First-principles data

Compound; Symmetry; System; Method; Remark; Result; observed
AlRh2Ti; I4/mmm, #139; neutral rhodium vacancy (V(Rh)), 32-atom simulation cell, with respect to the elemental phases; r2SCAN; -; energy of formation 2.48 eV; -
Cr2W3N5; P-6m2, #187; neutral chromium vacancy (V(Cr)), 40-atom supercell; r2SCAN; doubtful: the cells may be in different spin or electronic states, so their differences needn't come from the stated change; density of states within about 0.4 eV of the Fermi energy 0.426 states/eV per atom; -
TlSe-type In0.5Ga0.5Te; -; (100) surface, thickness t = 16.5 Å; HISS; -; E_vac − E_CBM 4.92 eV; -
CoPTe; P2_13, #198; (001) surface, thickness t = 5.8 Å; mTASK; -; VBM depth below vacuum 4.62 eV; -
CuRh3Ti2; -; (10-10) slab, approximately 7 Å thick, {211} in cubic notation; HSEsol; -; density of states within about 0.2 eV of the Fermi energy 0.559 states/eV per atom; -
AlCo4W; P-3m1, #164; (10-10) surface, thickness t = 8.0 Å; PBEsol; -; magnetic moment 0.58 μ_B/atom; -
tetragonal TiCaO3; I4/mcm, #140; -; B3PW91; -; theoretical band-gap energy 4.08 eV; TiCaO3 (Pnma): band gap 3.4 eV
Ca3Ga2Ge2; Immm; (100) surface, 10.1 Å film; HSE06; doubtful: it includes the strain energy of another functional's geometry; E_surf 1.08 J m⁻²; -
TaMo; P4mm; (110) surface, 6.8 Å film; EAM (force field); -; E_surf 2.11 J m⁻²; -
Tl2S2Te; Cmc2_1, #36; (110) surface, thickness t = 17.8 Å; PBEsol; -; theoretical band-gap energy 0.36 eV; -
AgAuHf; P4/nmm, #129; -; HISS+SOC; -; density of states within about 0.2 eV of the Fermi energy 0.408 states/eV per atom; -
Ti3IrO; I4/mcm; In substituting for Ir, 1 in 8; PBEsol; -; substitution energy E_sub 1.53 eV; -
ordered Sn0.25Ge0.75; C2, #5; (100) surface, film thickness: 10.4 Å, termination: H; HISS; doubtful: this k-mesh is coarse for a metal; VBM depth below vacuum 4.87 eV; -
VHf2NbC4; C2/m; -; PBEsol; -; elastic-constant Debye temperature TD 653.8 K; -
Tl2FrCl3; I4/mmm, #139; (100) surface, thickness t = 9.4 Å; mBEEF; doubtful: it includes the strain energy of another functional's geometry; E_surf 0.15 J m⁻²; -
InSc2Cu3O6; C2/m, #12; -; HSE06; -; volume 13.1 A^3/atom; -
AlPt3; I4/mcm, #140; aluminum-site nickel (Ni(Al)), x_Ni = 12.5%; AM05; -; density of states within about 0.4 eV of the Fermi energy 0.814 states/eV per atom; -
Hf4BaS8; R-3m, #166; neutral argon interstitial (Ar(i)), 26-atom supercell; r2SCAN; -; maximum displacement of a host atom from its unrelaxed position 0.147 Å; -
Rh2Ca2Sb; C2/c, #15; (100) surface, thickness t = 19.2 Å; PBEsol; -; density of states within about 0.2 eV of the Fermi energy 0.383 states/eV per atom; -
ZnAg3La4; P4/mmm, #123; zinc-site gold (Au(Zn)), 1 in every 4 substituted; HSE06; -; density of states within about 0.4 eV of the Fermi energy 0.797 states/eV per atom; -
alpha-ZrNCl; -; freestanding sheet, 1L nanosheet; HSE06+D3(BJ); -; "theoretical direct band gap 2.940 eV; hole effective mass (harmonic mean over directions) 0.464 m0"; bulk ZrNCl (R-3m): smallest direct gap 3.4 eV (at an unstated temperature, by optical absorption)
GeSi5; P2_1/m, #11; (010) surface, film thickness: 7.7 Å, termination: H; mBEEF; -; E_vac − E_CBM 3.54 eV; -
Ti5Si3; P6_3/mcm, #193; silicon-site rhenium (Re(Si)), 1 in every 12 substituted; PBEsol; -; substitution energy E_sub 2.58 eV; -
Ga5In2P2As5; Imm2, #44; neutral antisite phosphorus on the indium sublattice (P(In)) (next to 4 As), 28-atom supercell; PBE0; -; "theoretical widest band gap in the vicinity of the Fermi level 1.271 eV; theoretical energy separation between the highest filled and lowest empty states 1.271 eV"; -